Computed values

formula & space group & system & theory & remark & result & expt. \\
\hline
rhodium niobium oxide RhNbO$_4$ & P2/c & (010) facet, 5.7 Å thin film & DFT (PBEsol) & - & computed smallest direct gap 0.877 eV & - \\
ZrInAl$_2$ intermetallic & I-4m2 & (100) facet, 8.0 Å thin film & HSE06 hybrid DFT & - & work function 4.22 eV & - \\
Ce3CoAlS7 & P63 & neutral F interstitial, 24-atom cell & DFT (PBEsol) & - & density of states within about 0.4 eV of the Fermi level 1.962 states/eV per atom; spin polarisation near the Fermi level 64.40 %; net spin moment of the cell 7 μB; largest spin moment on one atom 1.318 μB & - \\
strontium calcium sulfide Sr$_4$CaS$_5$ & I4/mmm & - & PET-OMAD-S (machine-learned potential) & without LO-TO splitting & highest zone-center phonon 289 cm⁻¹ & - \\
Ti$_4$TaAl$_5$ intermetallic & P2/m & neutral Al vacancy (site 1 of 3), vs. pure elements, 30 atoms/cell & r2SCAN meta-GGA & - & formation energy 3.09 eV & - \\
L12 TaCo3 & Pm-3m & Ru substituting for Ta, 1 in 8 & r2SCAN meta-GGA & - & density of states within about 0.4 eV of the Fermi level 0.939 states/eV per atom & - \\
diyttrium triselenide & C2/m & - & DD-RSH-CAM & - & computed widest gap near the Fermi level 2.425 eV; computed gap between filled and empty levels 2.425 eV & - \\
gold copper gallium oxide AuCuGa$_2$O$_4$ & P-6m2 & - & DFT (PBEsol) & - & computed band gap 0.25 eV & - \\
HfTaS2Se2 & - & Ti substituting for Hf in a sheet, 1 in 6 & DFT (PBEsol) & doubtful & work function 4.98 eV & - \\
Ti2NbGe6 & C222 & - & HSEsol & - & density of states within about 0.2 eV of the Fermi level 0.275 states/eV per atom & - \\
LiNbO3-type zinc tin trioxide & - & Na dopant on a Sn site, 25% Na doping & r2SCAN meta-GGA & - & computed widest gap near the Fermi level 1.753 eV; computed gap between filled and empty levels 0.000 eV & undoped ZnSnO3 (R3c): band gap 3.4 eV \\
CaPd$_4$Ga$_2$Al intermetallic & R-3m & - & HSE06 hybrid DFT & - & computed band gap 0.00 eV & - \\
magnesium vanadium oxide MgVO$_3$ & Cmcm & (010) facet, 5.1 Å thin film & r²SCAN+rVV10 & - & ionization energy 5.07 eV & - \\
cesium thorium chloride Cs$_2$ThCl$_6$ & Fm-3m & (111) facet, 12.3 Å thin film & HSE06 hybrid DFT & - & surface energy 0.03 J/m² & - \\
Bi$_2$InS$_4$Cl & C2/m & (010) facet, 3.9 Å thin film & DFT-LDA & - & ionization energy 6.41 eV & - \\
Bi4S3Te3 & Cm & - & r²SCAN+D3(BJ) & - & volume 30.2 Å³ per atom & - \\
TiSiGe & P2/c & (001) surface, 6.3 Å film & DFT (PBEsol) & - & surface energy 1.85 J/m² & - \\
Ti5Al2CN2 & R-3m & neutral N-on-C antisite, 40-atom cell & HISS & - & density of states within about 0.4 eV of the Fermi level 0.329 states/eV per atom & - \\
Hf$_5$Zn intermetallic & Cmmm & (010) facet, 12.9 Å thin film & r²SCAN+SOC & - & density of states within about 0.2 eV of the Fermi level 1.277 states/eV per atom & - \\
Heusler TiRu$_2$Si & - & - & r²SCAN+rVV10 & - & volume 13.1 Å³ per atom & - \\
zirconium tantalum nitride ZrTa$_2$N & P4/nmm & (100) facet, 8.2 Å thin film & r2SCAN meta-GGA & - & mean distance to the nearest neighbour 2.281 Å; distance between the film's outermost nuclei 6.626 Å; shortest distance between two atoms 1.966 Å & - \\
potassium indium fluoride K$_3$InF$_4$ & R3m & - & PET-MAD-S 1.6+D3(BJ) (machine-learned potential) & - & shear modulus (Hill average) 4.70 GPa; Young's modulus (Hill average) 13.40 GPa; elastic constant C11 38.56 GPa; elastic constant C12 31.05 GPa; elastic constant C13 21.31 GPa; elastic constant C33 47.58 GPa & - \\
Ti$_2$Fe$_2$IrRhAl$_2$ & P-4m2 & neutral Ir vacancy, vs. pure elements, 32 atoms/cell & TPSS & - & formation energy 3.94 eV & - \\
CaY2Cu2Al7 & R-3m & Cd substituting for Al (6-fold site), 1 in 28 & r²SCAN+rVV10 & - & substitution energy 0.60 eV & - \\
cesium gold germanide Cs$_3$AuGe$_4$ & Pmmn & (100) facet, 10.7 Å thin film & DFT-LDA & - & computed band gap 0.20 eV & - \\
potassium iridium sulfide KIrS$_2$ & R3m & - & r²SCAN+SOC & doubtful: it includes the strain energy of another functional's geometry & formation energy -0.89 eV per atom & - \\
Hf2SnSSe5 & Cm & - & SevenNet-0+D3(BJ) (machine-learned potential) & - & volume 23.9 Å³ per atom & - \\
RbSbTe$_2$ & R3m & - & HISS & - & electron effective mass 0.16 electron masses & - \\
Al$_4$PAsSb$_2$ & I-4 & neutral As vacancy, periodic cell with 40 atoms & r2SCAN meta-GGA & - & net spin moment of the cell 1 μB; largest spin moment on one atom 0.060 μB & - \\
Mn$_2$CoAl intermetallic & F-43m & Pd dopant on an Al site, 1/8 substitution & BEEF-vdW & doubtful: the moment doesn't fit the electron count, so bands are partly filled on this k-mesh & net spin moment of the cell 60.1 μB; largest spin moment on one atom 3.288 μB & - \\
calcium chromium oxide CaCrO$_3$ & Pnma & - & r2SCAN meta-GGA & not the ground state & lattice constant a 5.348 Å; lattice constant b 7.439 Å; lattice constant c 5.255 Å; density 4.450 g/cm³; mean distance to the nearest neighbour 1.980 Å; shortest distance between two atoms 1.896 Å & a = 5.322 Å (neutron powder diffraction, on the paper's own axes) \\
AlBAs$_2$ & P-4m2 & (100) facet, 16.4 Å thin film & DFT-LDA & - & ionization energy 4.76 eV & - \\